Formula  Space group  System  measured  Theory  Volume [Å³ per atom]
rutile HfO2  -  -  HfO2 (P21/c): volume 11.53 Å³/atom (diffraction)  r2SCAN  12.4
Sn5C4O  Immm  -3% biaxial strain in the (001) plane  -  r2SCAN  13.3
Zn2V3MnO8  R-3m, rhombohedral  biaxially strained by +1.5% in the (0001) plane  -  PBEsol  10.6
Mo2NiAs  P21/m, monoclinic  -  -  MACE-MPA-0 (machine-learned potential)  13.9